With DFT-r2SCAN, we obtain for tetragonal SrMgPtGe2 (space group I-4m2) (+0.75% biaxial strain in the (001) plane) (remark: without LO-TO splitting) an ω_max(Γ) of 287 1/cm. As measured, CaSi (Cmcm) has a highest zone-centre phonon of 355.9 cm⁻¹ (film, micro-Raman at room temperature). With DFT-PBEsol, we obtain for CrB-type calcium monosilicide (-3% uniaxial strain along [100], other dimensions held) (remark: without LO-TO splitting) an ω_max(Γ) of 389 1/cm. Calculations on trigonal K2SnH6 (space group P-3m1) with DFT-PBEsol (remark: without LO-TO splitting) yield an ω_max(Γ) of 1539 1/cm. With DFT-r2SCAN, we obtain for tetragonal cadmium silicon phosphide (space group I-42d) (+3.6% uniaxial strain along [110]) (remark: without LO-TO splitting) an ω_max(Γ) of 476 1/cm. Calculations on MgZnSn (space group P63mc) with DFT-PBEsol (remark: without LO-TO splitting) yield an ω_max(Γ) of 193 1/cm. With PET-OMAD-S (machine-learned potential), we obtain for triclinic SrCuAgGeS3Se (space group P1) (at 8 GPa) (remark: without LO-TO splitting) an ω_max(Γ) of 419 1/cm. Calculations on rocksalt magnesium selenide (space group Fm-3m) (+1.2% uniaxial strain along [001]) with DFT-r2SCAN (remark: without LO-TO splitting) yield an ω_max(Γ) of 189 1/cm. Calculations on orthorhombic V2TaSn (space group Cmcm) with DFT-PBEsol (remark: without LO-TO splitting) yield an ω_max(Γ) of 287 1/cm. Calculations on tetragonal BaGaAlSe4 (space group P4/nbm) (+1.5% biaxial strain in the (001) plane) with DFT-HSE06 (remark: without LO-TO splitting) yield an ω_max(Γ) of 402 1/cm. Calculations on hexagonal KInSi (space group P-6m2) with PET-MAD-S 1.6 (machine-learned potential) (remark: without LO-TO splitting) yield an ω_max(Γ) of 326 1/cm. With DFT-HSE06, we obtain for orthorhombic BaSrZr2O6 (space group Imm2) (remark: without LO-TO splitting) an ω_max(Γ) of 805 1/cm. Calculations on trigonal GeSi10C (space group P3m1) (-1% biaxial strain in the (0001) plane) with MACE-MPA-0 (machine-learned potential) (remark: without LO-TO splitting) yield an ω_max(Γ) of 642 1/cm. Calculations on tetragonal In4GaNAs4 (space group I-4) with DFT-HSE06 (remark: without LO-TO splitting) yield an ω_max(Γ) of 489 1/cm. With SevenNet-0 (machine-learned potential), we obtain for HfNi4Ga (space group Cmmm) (remark: without LO-TO splitting) an ω_max(Γ) of 385 1/cm. With HSEsol, we obtain for orthorhombic Sr2InSi (space group Amm2) (remark: without LO-TO splitting) an ω_max(Γ) of 247 1/cm. With MACE-MPA-0 (machine-learned potential), we obtain for EuMnCoP2 (space group I-4m2) (remark: without LO-TO splitting) an ω_max(Γ) of 369 1/cm. With DFT-r2SCAN, we obtain for L12 Fe3Pt (space group Pm-3m) (remark: without LO-TO splitting) an ω_max(Γ) of 276 1/cm. Calculations on Hf2LiGa (space group Fm-3m) with PET-MAD-S 1.6 (machine-learned potential) (remark: without LO-TO splitting) yield an ω_max(Γ) of 356 1/cm. Calculations on tetragonal SrZrPd2 (space group P4/mmm) (-1.5% biaxial strain in the (001) plane) with rev-vdW-DF2 (remark: without LO-TO splitting) yield an ω_max(Γ) of 179 1/cm. Calculations on triclinic Sr2IrBiO6 (space group P-1) with DFT-r2SCAN (remark: not the ground state; doubtful; without LO-TO splitting) yield an ω_max(Γ) of 661 1/cm. Calculations on triclinic seleninyl fluoride (space group P1) (at 1 GPa) with rVV10 (remark: without LO-TO splitting) yield an ω_max(Γ) of 926 1/cm. Calculations on tetragonal Al4AsSe3 (space group I4/mmm) (on the lattice of Al4AsS3) with DFT-r2SCAN (remark: without LO-TO splitting) yield an ω_max(Γ) of 288 1/cm. With PET-OMat-S (machine-learned potential), we obtain for AcSCl (space group F-43m) (+0.5% biaxial strain in the (111) plane) (remark: without LO-TO splitting) an ω_max(Γ) of 210 1/cm. With DFT-r2SCAN, we obtain for monoclinic Rb4HCl2Br (space group P2/m) (on the lattice of Cs4HCl2Br) (remark: without LO-TO splitting) an ω_max(Γ) of 341 1/cm. Calculations on CuHg2GaSe4 (space group I-4) (+2.25% shear strain between [110] and [001]) with GAM (remark: without LO-TO splitting) yield an ω_max(Γ) of 207 1/cm. With DFT-PBEsol, we obtain for monoclinic RuAsS (space group P2_1/c) (on the lattice of RuAsSe) (remark: without LO-TO splitting) an ω_max(Γ) of 398 1/cm. Calculations on monoclinic Rb2AcBiS4 (space group P2/m) (at 2 GPa) with DFT-PBEsol (remark: without LO-TO splitting) yield an ω_max(Γ) of 262 1/cm. With DFT-r2SCAN, we obtain for Mg2HgZn2Se5 (space group R3m) (remark: without LO-TO splitting) an ω_max(Γ) of 326 1/cm. With CAM-B3LYP, we obtain for LuScB2O6 (space group R-3) (-0.5% uniaxial strain along [0001]) (remark: without LO-TO splitting) an ω_max(Γ) of 1267 1/cm. With DFT-r2SCAN, we obtain for tetragonal gallium arsenate (space group I-4) (remark: without LO-TO splitting) an ω_max(Γ) of 921 1/cm. With HISS, we obtain for rhombohedral Ba2LaRuO6 (space group R-3) (remark: not the ground state; without LO-TO splitting) an ω_max(Γ) of 793 1/cm. With DFT-HSE06, we obtain for orthorhombic Mg4Sc4ZnCu (space group Cmmm) (remark: without LO-TO splitting) an ω_max(Γ) of 265 1/cm.